Cd3MnTe4 in Pmm2, +1.5% biaxial strain in the (001) plane / B3LYP / net spin moment: 0.00 μB/atom
Al₃FeCo₂Ni₂ in I4mm, +1.6% uniaxial strain along [100] / PBE / net spin moment: 0.62 μB/atom
Fe₃Pt₂Co₃ in P-4m2, +1% biaxial strain in the (001) plane / LAK / net spin moment: 1.96 μB/atom
Fe6TeSe5 in R3 / PBE / net spin moment: 0.00 μB/atom
Mn₂PI in P3m1 / LDA / net spin moment: 0.02 μB/atom
NiPd in R-3m / r2SCAN / net spin moment: 0.57 μB/atom
Sr₂TiRuO₆ in I4/m, on the lattice of Sr2ZrRuO6 / PBEsol / net spin moment: 0.00 μB/atom
FePtPdNi in Pmmm / WC / net spin moment: 1.17 μB/atom
fcc Fe in Fm-3m / r2SCAN (remark: not the ground state) / net spin moment: 2.79 μB/atom; vs expt.: Fe (fcc, Fm-3m): saturation moment per atom 2.5 μB (film, metastable fcc, epitaxial, high-spin, lattice constant 3.65 A)
FeCo₃ in P4/mmm, +1% biaxial strain in the (001) plane / rev-vdW-DF2 / net spin moment: 1.80 μB/atom
TaVSe5 in I4mm / PBE / net spin moment: 0.10 μB/atom
Fe₅MnO₈ in F-43m / WC / net spin moment: 0.64 μB/atom; vs expt.: Mn0.5Fe2.5O4 (alloy, spinel, Fd-3m): saturation moment per atom 0.643 μB
CoCu in P63/mmc, -0.8% uniaxial strain along [1-100] / PBEsol / net spin moment: 0.77 μB/atom
Sr₂TiVO₆ in P4/mmm, -0.8% biaxial strain in the (100) plane / PBE / net spin moment: 0.09 μB/atom
Ru3Ir2Co in P-3m1 / PW91 / net spin moment: 0.23 μB/atom
Pb₂FeMoO₆ in C2/m / PBE+U / net spin moment: 0.40 μB/atom
Fe₅Co₄Pt₂Ni₃ in P4mm, +3% uniaxial strain along [001] / PBE / net spin moment: 1.69 μB/atom
CuVOTe in P4/nmm / PBE / net spin moment: 0.53 μB/atom
Co₃Al₂GeO₈ in Imm2, -0.75% uniaxial strain along [100] / PBEsol / net spin moment: 0.10 μB/atom
CoNiCu in C2 / PBE / net spin moment: 0.75 μB/atom
CuCoNi₂ in P-6m2 / PBEsol / net spin moment: 0.69 μB/atom
BaCr₂O₅ in C2/m / r2SCAN / net spin moment: 0.50 μB/atom
ScVCu₂ in P4/mmm / PBE / net spin moment: 0.39 μB/atom
VPtSi in F-43m, on the lattice of VCoSi / PBEsol (remark: doubtful) / net spin moment: 0.20 μB/atom
FeCoNi in P3m1, -3% uniaxial strain along [0001] / r2SCAN / net spin moment: 1.72 μB/atom; vs expt.: unstrained Fe0.3333Co0.3333Ni0.3333 (alloy, Fm-3m): saturation moment per atom 1.7 μB (5 K, SQUID magnetometry)
CrMnAs2 in P-3m1 / AM05 / net spin moment: 1.31 μB/atom
Mn3Ru3In2C2 in P4mm, +3.6% shear strain between [001] and [110] / PBEsol / net spin moment: 0.70 μB/atom
rutile MnO₂, +2.25% uniaxial strain along [110] / LDA / net spin moment: 0.01 μB/atom
MgNiTi₂O₆ in R3 / PBEsol+U / net spin moment: 0.20 μB/atom
MoReS₃Te in P3m1 / PBE+D3(BJ) / net spin moment: 0.04 μB/atom
Na₂Mn₂CS in P4mm / LDA / net spin moment: 0.33 μB/atom
Sr₂ZrRuO₆ in I4/m / LDA / net spin moment: 0.20 μB/atom